r2SCAN predicts that the strontium aluminum uranium oxide Sr2AlUO6 (P2_1/c) has a heat of formation of -3.4 eV per atom.
r2SCAN predicts that Rb5Al4F17 (P4/mmm) has a ρ_calc of 3.77 g/cc and a cohesive energy Ec of 4.85 eV per atom.
HSE06 gives beta-gallium(II) sulfide a theoretical bandgap of 2.3 eV. Experimentally, GaS (P63/mmc) has a band gap of 2.5 eV.
r2SCAN+rVV10 gives the potassium platinum sulfide K2PtS2 (Immm) an average volume per atom of 24 Å³/atom. In experiments on it, the volume is 23.82 Å³/atom (diffraction).
r2SCAN+U predicts that the cesium calcium cobalt oxide Cs2CaCoO4 (Pmn2_1) has a magnetization M of 0.0 μB per atom.
r2SCAN predicts that Ac2AgIn (Fm-3m) has a ρ_calc of 8.46 g/cc, a decomposition energy (negative if stable) of 24 meV atom⁻¹, a cohesive energy Ec of 3.50 eV per atom and a N(EF) of 0.61 per eV per atom.
r2SCAN predicts that the titanium vanadium oxide TiVO4 (I-4m2) has a ρ_calc of 4.03 g/cc, a decomposition energy (negative if stable) of 45 meV atom⁻¹, a cohesive energy Ec of 6.39 eV per atom and a N(EF) of 0.15 per eV per atom.
HSE06 predicts that the lithium silver indium selenide LiAgIn2Se4 (I-4) has a theoretical lowest direct bandgap of 1.81 eV.
the learned potential PET-MAD, at its own relaxed structure and not DFT's predicts that hafnium diarsenide (HfAs2) (P4/nmm) has a volume after relaxation with a machine learning potential of 18.94 Å³/atom, a MLIP formation energy (MLIP-relaxed structures) of -0.826 eV per atom and a ML-potential decomposition energy (negative if stable, all structures relaxed with the same potential) of -23 meV atom⁻¹.
rev-vdW-DF2 predicts that AgCO3 (Pmn2_1) has a theoretical bandgap of 0.0 eV.
r2SCAN gives Ti5Ga3 (P63/mcm) an average volume per atom of 16 Å³/atom. Experimentally, it has a volume of 16.55 Å³/atom (diffraction).
r2SCAN+U gives the rubidium chromium fluoride Rb3Cr4F12 (R-3) a heat of formation of -2.9 eV per atom.
r2SCAN+rVV10 predicts that β-lead(IV) oxide (P4_2/mnm) has a ρ_calc of 9.49 g/cc, a decomposition energy (negative if stable) of -53 meV atom⁻¹, a cohesive energy Ec of 3.96 eV per atom and a N(EF) of 0.04 per eV per atom. In the lab, it shows a density of 9.3 g/cm³ and a cohesive energy of 3.3235 eV per atom (tetragonal, 0 K).
r2SCAN+rVV10 gives MgBi intermetallic (R-3m) a magnetization M of 0.0 μB per atom.
PBEsol+DMFT at 600 K gives FeN (F-43m) (double counting: following, kelvin: 600) a magnetic-ion contribution to the states at the poorer edge of the DMFT gap (0 if there is no gap or a wide band sets it) of 58 %.
r2SCAN predicts that Ta2CoNi2 (I4/mmm) has a maximum local magnetic moment of 1.68 μB, a saturation magnetic polarisation Js of 0.00 T, an absolute value of the spin polarization at EF of 0.0 % and a FM stabilisation energy against the most favourable competing order of -21.4 meV per magnetic atom.